We ran PBEsol on Ta2CrFe2Ru (C2/m) and found that its electronic DOS in a window of about ±0.4 eV centered on the Fermi energy is 1.206 states/eV per atom, its DOS spin polarization near EF is -8.74 % and its maximum site-projected spin moment is 0.737 μB. We ran r2SCAN+rVV10 on the (11-20) surface plane of Zr2NiP2 (P6_3/mmc) (3.7 Å thick film) and found that its workfunction is 4.10 eV. We ran r2SCAN+SOC on the (110) surface plane of Cs2ThH2S4 (P-1) (9.8 Å thick film) (remark: doubtful: it includes the strain energy of another functional's geometry) and found that its γ_surf is 0.35 J/m2. We ran r2SCAN on the (100) surface plane of VCoPtPd (I-4m2) (3.7 Å thick film) (remark: doubtful) and found that its calculated bandgap is 0.00 eV. We ran r2SCAN on the (111) surface plane of gamma-nickel (18.0 Å thick film) and found that its calculated bandgap is 0.00 eV. When bulk Ni (Fm-3m) is measured, the band gap is 0 eV (a metal, no gap). When AgBC4PN3 (R3m) is calculated with PBEsol, the heat of formation is 0.50 eV per atom. When Ca replacing La in La2NiAl4Ge2 (I4/mmm) (1-in-8 replacement) is calculated with WC (remark: doubtful: it includes the strain energy of another functional's geometry), the substitution energy is 0.35 eV. We ran PBEsol on Mn2CoNi (C2/m) and found that its V/N is 10.1 Å3/atom. We ran LDA on the (010) surface of Ca2ZrO4 (Pbam) (19.6 Å film) and found that its electron affinity (EA) is 1.77 eV. We ran r2SCAN+rVV10 on a neutral O vacancy (site 2 of 3) in LiBa5Nb4O15 (R-3m) (25 atoms per supercell, pure elements as reference) and found that its formation enthalpy is 6.07 eV. We ran HISS on LaY5Ir2O14 (C2/m) (remark: doubtful: it includes the strain energy of another functional's geometry) and found that its mixing energy relative to La3IrO7 and Y3IrO7 in the Cmcm structure is -16.18 meV per atom. When Bi replacing Si in Mg4TiSiO8 (C2/m) (1-in-4 replacement) is calculated with PBEsol, the calculated widest DOS gap near the Fermi level EF is 1.362 eV and the calculated energy gap between occupied and unoccupied states is 0.098 eV. When the (010) surface of TiNiAl6 (C2/m) (7.8 Å film) is calculated with PBEsol, the workfunction is 4.25 eV. We ran LDA on the (11-20) surface plane of Pd5AgSn3 (P6_3/mcm) (7.9 Å thick film) and found that its workfunction is 4.66 eV. When Ti11NbNi12Ag6 (Amm2) is calculated with PBEsol, the cell parameter a is 8.850 angstrom, the cell length b is 9.709 angstrom and the c is 9.698 angstrom. When a (10-10) slab of LaRuZn (~12 Å thick, indexed on the ordered crystal's axes, outermost La replaced by Y) is calculated with optB88-vdW, the calculated bandgap is 0.00 eV. When a 2D sheet of Ta2W2O11 (R-3m) (1L) is calculated with rVV10, the electron affinity (EA) is 6.01 eV. When Sr replacing Ba (18-fold site) in Ba3Ir4Ge16 (Fmmm) (1-in-6 replacement) is calculated with HSE06, the electronic DOS in a window of about ±0.4 eV centered on the Fermi energy is 0.353 states/eV per atom. When a neutral In vacancy (site 2 of 4) in ordered InP0.5As0.5 (Cc) (32 atoms per supercell, pure elements as reference) is calculated with optB86b-vdW (remark: doubtful: it includes the strain energy of another functional's geometry), the formation enthalpy is 3.65 eV. We ran PBEsol on a neutral Zn vacancy (site 5 of 5) in ordered Cd0.5Zn0.5S0.8Se0.2 (Cm) (40 atoms per supercell, pure elements as reference) and found that its formation enthalpy is 3.98 eV. We ran r2SCAN on a neutral Zn-on-Cd antisite in CdZn3Se4 (Cm) (32-atom cell) and found that its calculated widest DOS gap near the Fermi level EF is 1.567 eV and its calculated energy gap between occupied and unoccupied states is 1.567 eV. Measurements on CdZn3Se4 (alloy, F-43m) find a band gap of 2.46 eV (film, 15 K, photoluminescence). When Ta2MoWS3Se5 (Cm) is calculated with vdW-DF-C09 (remark: doubtful: it includes the strain energy of another functional's geometry), the mixing energy relative to Ta2Mo2S3Se5 and Ta2W2S3Se5 in the Cm structure is 0.098 meV per atom. We ran r2SCAN+rVV10 on MoVS3Te (P3m1) and found that its electronic DOS in a window of about ±0.4 eV centered on the Fermi energy is 0.239 states/eV per atom, its DOS spin polarization near EF is -10.60 % and its maximum site-projected spin moment is 1.173 μB. When Hf2Rh2Au (P4/mbm) is calculated with HSE06 (remark: doubtful), the electronic DOS in a window of about ±0.2 eV centered on the Fermi energy is 0.610 states/eV per atom. When a neutral As vacancy (site 3 of 3) in In5Ga2P4As3 (Cm) (42-atom supercell) is calculated with PBEsol (remark: doubtful: the moment doesn't fit the electron count, so bands are partly filled on this k-mesh), the net spin magnetic moment per cell is 0.750 μB and the maximum site-projected spin moment is 0.068 μB. When Nb3B2 (P4/mbm) is calculated with PBEsol, the electronic DOS in a window of about ±0.4 eV centered on the Fermi energy is 0.310 states/eV per atom. We ran PBEsol on the (110) surface plane of NbMnRuIr (F-43m) (4.4 Å thick film) and found that its electronic DOS in a window of about ±0.2 eV centered on the Fermi energy is 1.046 states/eV per atom, its DOS spin polarization near EF is 19.29 % and its maximum site-projected spin moment is 3.584 μB. We ran PBEsol on BaMg (P4/mmm) and found that its heat of formation is -0.07 eV per atom. When Be substituting for Ge in Hf3Ge2 (P4/mbm) (1 in 12) is calculated with r2SCAN+SOC (remark: doubtful: it includes the strain energy of another functional's geometry), the substitution energy is 1.48 eV. We ran r2SCAN on ScIn2Se4 (R-3m) and found that its calculated bandgap is 0.00 eV. We ran HISS+SOC on the (001) surface plane of PtS2 (platinum disulfide) (Fd-3m) (7.5 Å thick film) and found that its electron affinity (EA) is 5.29 eV. We ran HSE06 on a neutral Ba vacancy in BaGd2O4 (Fd-3m) (28-atom supercell) and found that its calculated widest DOS gap near the Fermi level EF is 3.744 eV, its calculated energy gap between occupied and unoccupied states is 0.679 eV, its net spin magnetic moment per cell is 54 μB and its maximum site-projected spin moment is 6.841 μB.